DFT results

DFT (r2SCAN) run on CdNiC₂O₆ in R3̄, +2% isotropic strain within the (0001) plane finished: net moment = 0.20 μB/atom
DFT (r2SCAN) run on Na2MnSnS4 in I-4, +1% biaxial strain in the (001) plane finished: net moment = 0.00 μB/atom
HSE06+D3(BJ) run on V₂Sn₃S₇Se₃ in P3m1 finished: net moment = 0.13 μB/atom
N12-SX run on CrAs2 in Pnnm (remark: not the ground state) finished: net moment = 0.67 μB/atom
DFT-PBEsol run on TiFeIrZn in F4̄3m finished: net moment = 0.20 μB/atom
HISS run on Fe₃Si in Fm3̄m, -1.6% uniaxial strain parallel to [001] finished: net moment = 2.09 μB/atom; vs expt.: unstrained Fe3Si (D0_3, Fm-3m): saturation moment per atom 1.27 μB (6.5 K, bulk, prepared at 800 C)
GAM run on Y₃MoO₆ in R3̄ finished: net moment = 0.30 μB/atom
DFT-PBEsol run on NiCo₃ in Pm3̄m finished: net moment = 1.39 μB/atom
hybrid DFT (HSE06) run on eta-Mn3N2 in I4/mmm, +3% biaxial strain in the (001) plane finished: net moment = 0.00 μB/atom
DFT-PBEsol run on Cr₂SiMoC₄ in P3m1 finished: net moment = 0.32 μB/atom
OFR2 run on CoNi₂Ga in P4/mmm, -1% uniaxial strain parallel to [001] finished: net moment = 0.51 μB/atom
DFT-PBEsol run on CdLa₂VO₆ in R3̄ finished: net moment = 0.10 μB/atom
PBEsol+SOC run on MnFeAgAl₃ in I4/mmm finished: net moment = 0.38 μB/atom
MS-PBEl run on AlCoRuNi in Pmmm finished: net moment = 0.74 μB/atom
DFT-PBEsol run on B2 NiMn, ε = +4.5% along [111], all other strain components zero finished: net moment = 2.17 μB/atom
N12-SX run on CdMn₂ZrO₆ in R3 finished: net moment = 0.80 μB/atom
hybrid DFT (HSE06) run on CoNi2Al in R-3m, on the lattice of CoNi2Cu finished: net moment = 0.81 μB/atom
DFT-PBEsol run on Mn₈C₃N in C2/m finished: net moment = 1.05 μB/atom
WC run on hexagonal InFeO₃, at 12 GPa (remark: not the ground state) finished: net moment = 0.54 μB/atom
DFT (r2SCAN) run on MnC₂ in P6/mmm, constrained to the MnB₂ lattice finished: net moment = 0.00 μB/atom
DFT (r2SCAN) run on VAu₂ in Cmcm finished: net moment = 0.00 μB/atom
HSEsol run on MgCo in P4/mmm finished: net moment = 0.74 μB/atom
hybrid DFT (HSE06) run on CrO₂ in Pa3̄ finished: net moment = 0.67 μB/atom; vs expt.: CrO2 (P42/mnm): saturation moment per atom 0.69 μB (0 K)
HSEsol run on BeMn₃Se₄ in Cm finished: net moment = 0.00 μB/atom
LDA (VWN) run on K2RuO2F in P-3m1 finished: net moment = 0.09 μB/atom
DFT-PBEsol run on Mg₂TiCd in P4/mmm (remark: not the ground state) finished: net moment = 0.17 μB/atom
DFT-PBEsol run on Heusler MnFe₂Si, +0.8% isotropic strain within the (110) plane finished: net moment = 0.75 μB/atom; vs expt.: unstrained MnFe2Si (Fm-3m): saturation moment per atom 0.4625 μB (2 K, spontaneous magnetization)
LDA+SOC run on VTe₂ in P6̄m2 finished: net moment = 0.28 μB/atom
DFT (r2SCAN) run on CoIn in Pm-3m finished: net moment = 0.39 μB/atom
optB88-vdW run on ScVO₂Br₂ in Pmm2 finished: net moment = 0.33 μB/atom
MS-B86bl run on CoNi₃Ag₂ in P2/m, constrained to the CoNi₃Cu₂ lattice finished: net moment = 0.55 μB/atom
r²SCAN+rVV10 run on MoTeS₄ in P2/m, +2% isotropic strain within the (100) plane finished: net moment = 0.33 μB/atom